We ran HSE06 on BaTeO3 (space group P21/m) and found that its calculated band gap is 3.9 eV. As measured, BaTeO3 (P21/m) has a band gap of 3.7 eV (powder, diffuse reflectance).
We ran HSE06 on wolframite InTaO4 (space group P2/c) and found that its calculated band gap is 5.3 eV.